DFT results

Q: What does r2SCAN meta-GGA give for Au₂ZnSiTe₄ in I4̄?
A: The volume per atom is 29.2 Å³ per atom.

Q: What does HSE12+SOC give for CdZn₃Se₄ in P4̄m2?
A: The volume per atom is 24.4 Å³ per atom.

In experiments on unstrained AlSb (F-43m), the volume is 28.86 Å³/atom (diffraction).
Task: estimate the DFT (PBEsol) result for AlSb (aluminum antimonide) in F4̄3m (uniaxial [110] strain of +2%).
Answer: volume per atom 29.4 Å³ per atom

Experiment gives unstrained BaS2 (C2/c) a volume of 29.04 Å³/atom (diffraction).
Q: What does MACE-MPA-0+D3(BJ) (machine-learned potential) give for BaS₂ (barium disulfide) in Immm (+2.4% biaxial strain parallel to (010))?
A: The volume per atom is 31.4 Å³ per atom.

Q: What does DFT (PBEsol) give for NbNiCuIn in F4̄3m?
A: The volume per atom is 14.6 Å³ per atom.

Q: What does DFT-LDA give for CaIn2O4 in P21/m?
A: The volume per atom is 13.8 Å³ per atom.

Experimentally, PbO (P4/nmm) has a volume of 19.64 Å³/atom (2 K, diffraction).
Task: estimate the r2SCAN+rVV10 result for PbO (lead(II) oxide) in P6₃mc.
Answer: volume per atom 20.9 Å³ per atom

Q: What does DFT (PBEsol) give for LaMnSi in P4/nmm?
A: The volume per atom is 19.7 Å³ per atom.